DFT results

At the r²SCAN+SOC level, half-Heusler TaRuSb shows an aggregate compressional wave velocity V_P of 5.057 km s⁻¹, a transverse sound velocity v_t of the polycrystalline aggregate of 2.596 km s⁻¹ and a Θ_D (elastic) of 322.1 K.
According to SevenNet-l3i5 (machine-learned potential), NaBiNb2O6 (space group Fm-3m) has an aggregate compressional wave velocity V_P of 6.116 km s⁻¹, a transverse sound velocity v_t of the polycrystalline aggregate of 2.902 km s⁻¹ and a Θ_D (elastic) of 409.9 K.
According to GFN1-xTB (tight binding), face-centered cubic Pd has an aggregate compressional wave velocity V_P of 3.866 km s⁻¹, a transverse sound velocity v_t of the polycrystalline aggregate of 1.067 km s⁻¹ and a Θ_D (elastic) of 144.3 K. Experiment gives Pd (Fm-3m) a longitudinal speed of sound of 4540 m/s (fcc, 293 K), a transverse speed of sound of 1932 m/s (polycrystal, 293 K) and a Debye temperature of 275 K (fcc, 298 K, calorimetric).
According to DFT (PBE), rocksalt SnS (space group Fm-3m, no. 225) has an aggregate compressional wave velocity V_P of 4.341 km s⁻¹, a transverse sound velocity v_t of the polycrystalline aggregate of 2.471 km s⁻¹ and a Θ_D (elastic) of 279.6 K. When SnS (Pnma) is measured, the longitudinal speed of sound is 3715 m/s, or 3.715 km/s (ultrasonic pulse echo) and the transverse speed of sound is 1701 m/s (ultrasonic pulse echo). When SnS (orthorhombic layer, Pnma) is measured, the Debye temperature is 300 K (calorimetric, three-dimensional Debye fit over narrow temperature range).
At the DFT (PBE) level, Sc3BBi (space group Pm-3m) (remark: doubtful: differences from other cells or methods may come from unequal k-meshes, smearings or other settings) shows an aggregate compressional wave velocity V_P of 5.280 km s⁻¹, a transverse sound velocity v_t of the polycrystalline aggregate of 3.273 km s⁻¹ and a Θ_D (elastic) of 391.8 K.
According to MACE-MPA-0 (machine-learned potential), rocksalt GaN (space group Fm-3m, no. 225) has an aggregate compressional wave velocity V_P of 7.021 km s⁻¹, a transverse sound velocity v_t of the polycrystalline aggregate of 3.979 km s⁻¹ and a Θ_D (elastic) of 617.8 K. As measured, GaN (P63mc) has a transverse speed of sound of 4.444 km/s (single crystal, average of measured single-crystal elastic constants). As measured, GaN (wurtzite, P63mc) has a longitudinal speed of sound of 8 km/s and a Debye temperature of 600 K.
At the CHGNet 0.3.0 (machine-learned potential) level, monteponite (CdO) shows an aggregate compressional wave velocity V_P of 4.371 km s⁻¹, a transverse sound velocity v_t of the polycrystalline aggregate of 2.082 km s⁻¹ and a Θ_D (elastic) of 291.8 K. As measured, it has a Debye temperature of 255 K (NaCl structure, diffraction, divalent-ion scattering factors, X-ray Debye-Waller factors).
According to MACE-MPA-0 (machine-learned potential), zincblende HgS has an aggregate compressional wave velocity V_P of 3.105 km s⁻¹, a transverse sound velocity v_t of the polycrystalline aggregate of 1.459 km s⁻¹ and a Θ_D (elastic) of 162.7 K. When HgS (cinnabar, P3121) is measured, the longitudinal speed of sound is 2.4 km/s and the transverse speed of sound is 1.27 km/s. When HgS (phase not stated) is measured, the Debye temperature is 152 K (calorimetric, extrapolated to 0 K).
According to PET-OMat-S (machine-learned potential), L12 PdCo3 has an aggregate compressional wave velocity V_P of 5.422 km s⁻¹, a transverse sound velocity v_t of the polycrystalline aggregate of 3.012 km s⁻¹ and a Θ_D (elastic) of 434.8 K.
According to PET-MAD-S 1.6 (machine-learned potential), CsCl-type TlI (space group Pm-3m, no. 221) has an aggregate compressional wave velocity V_P of 2.030 km s⁻¹, a transverse sound velocity v_t of the polycrystalline aggregate of 1.109 km s⁻¹ and a Θ_D (elastic) of 109.0 K. Measurements on TlI (Cmcm) find a Debye temperature of 103 K (polycrystal, calorimetric, specific heat at 1.7-20 K).
At the PET-OMat-S (machine-learned potential) level, body-centered cubic Mo shows an aggregate compressional wave velocity V_P of 6.243 km s⁻¹, a transverse sound velocity v_t of the polycrystalline aggregate of 3.305 km s⁻¹ and a Θ_D (elastic) of 438.4 K. Experimentally, it has a longitudinal speed of sound of 6475 m/s (293 K), a transverse speed of sound of 3.569 km/s (cubic, 0 K) and a Debye temperature of 377 K (b.c.c., 298 K).
At the PET-OMat-S (machine-learned potential) level, Ni2ZnSi (space group Fm-3m, no. 225) (same cell size and shape as Ni2ZnGe) shows an aggregate compressional wave velocity V_P of 4.747 km s⁻¹, a transverse sound velocity v_t of the polycrystalline aggregate of 1.977 km s⁻¹ and a Θ_D (elastic) of 288.8 K.
At the MACE-MPA-0 (machine-learned potential) level, MnFe3 (space group Pm-3m, no. 221) shows an aggregate compressional wave velocity V_P of 5.240 km s⁻¹, a transverse sound velocity v_t of the polycrystalline aggregate of 3.377 km s⁻¹ and a Θ_D (elastic) of 496.6 K.
At the MACE-MPA-0 (machine-learned potential) level, Hf3CrN4 (space group Pm-3m, no. 221) shows an aggregate compressional wave velocity V_P of 5.676 km s⁻¹, a transverse sound velocity v_t of the polycrystalline aggregate of 2.988 km s⁻¹ and a Θ_D (elastic) of 445.3 K.
According to PET-MAD-S 1.6 (machine-learned potential), L12 Pt3Zn has an aggregate compressional wave velocity V_P of 4.061 km s⁻¹, a transverse sound velocity v_t of the polycrystalline aggregate of 1.932 km s⁻¹ and a Θ_D (elastic) of 263.6 K.
At the PET-OMat-S (machine-learned potential) level, Ti2CoSi (space group F-43m) shows an aggregate compressional wave velocity V_P of 6.212 km s⁻¹, a transverse sound velocity v_t of the polycrystalline aggregate of 2.855 km s⁻¹ and a Θ_D (elastic) of 401.0 K.
According to MACE-MPA-0 (machine-learned potential), half-Heusler ScNiBi (space group F-43m, no. 216) has an aggregate compressional wave velocity V_P of 4.414 km s⁻¹, a transverse sound velocity v_t of the polycrystalline aggregate of 2.461 km s⁻¹ and a Θ_D (elastic) of 298.2 K.
According to EAM (force field), Mo3Al (space group Fm-3m, no. 225) has an aggregate compressional wave velocity V_P of 5.818 km s⁻¹, a transverse sound velocity v_t of the polycrystalline aggregate of 3.057 km s⁻¹ and a Θ_D (elastic) of 401.8 K.
According to MACE-MPA-0 (machine-learned potential), Lu2Ge2O7 (space group Fd-3m, no. 227) (same cell size and shape as Lu2Zr2O7) has an aggregate compressional wave velocity V_P of 4.699 km s⁻¹, a transverse sound velocity v_t of the polycrystalline aggregate of 2.847 km s⁻¹ and a Θ_D (elastic) of 398.6 K.
At the PET-OMat-S+D3(BJ) (machine-learned potential) level, antifluorite Na2S shows an aggregate compressional wave velocity V_P of 5.435 km s⁻¹, a transverse sound velocity v_t of the polycrystalline aggregate of 2.970 km s⁻¹ and a Θ_D (elastic) of 350.6 K.
According to PET-MAD-S 1.6 (machine-learned potential), β-LiAl has an aggregate compressional wave velocity V_P of 7.389 km s⁻¹, a transverse sound velocity v_t of the polycrystalline aggregate of 4.639 km s⁻¹ and a Θ_D (elastic) of 604.8 K.
According to MACE-MPA-0 (machine-learned potential), SrTiO3 (space group Pm-3m, no. 221) (same cell size and shape as SrNbO3) has an aggregate compressional wave velocity V_P of 6.894 km s⁻¹, a transverse sound velocity v_t of the polycrystalline aggregate of 4.158 km s⁻¹ and a Θ_D (elastic) of 573.8 K. In experiments on SrTiO3 (perovskite, Pm-3m), the longitudinal speed of sound is 8.03 km/s (isotropic aggregate). In experiments on unstrained SrTiO3 (Pm-3m), the Debye temperature is 490 K. In experiments on unstrained SrTiO3 (perovskite, Pm-3m), the transverse speed of sound is 4.778 km/s (298 K, Hill average of single-crystal elastic constants, ultrasonic pulse).
According to PET-OMAD-S (machine-learned potential), ordered Sc0.75Ga0.25N (space group Pm-3m, no. 221) has an aggregate compressional wave velocity V_P of 8.910 km s⁻¹, a transverse sound velocity v_t of the polycrystalline aggregate of 5.510 km s⁻¹ and a Θ_D (elastic) of 818.5 K.
At the EAM (force field) level, Mo3Pd (space group Pm-3m, no. 221) (same cell size and shape as Mo3Ni) shows an aggregate compressional wave velocity V_P of 4.348 km s⁻¹, a transverse sound velocity v_t of the polycrystalline aggregate of 1.819 km s⁻¹ and a Θ_D (elastic) of 244.0 K.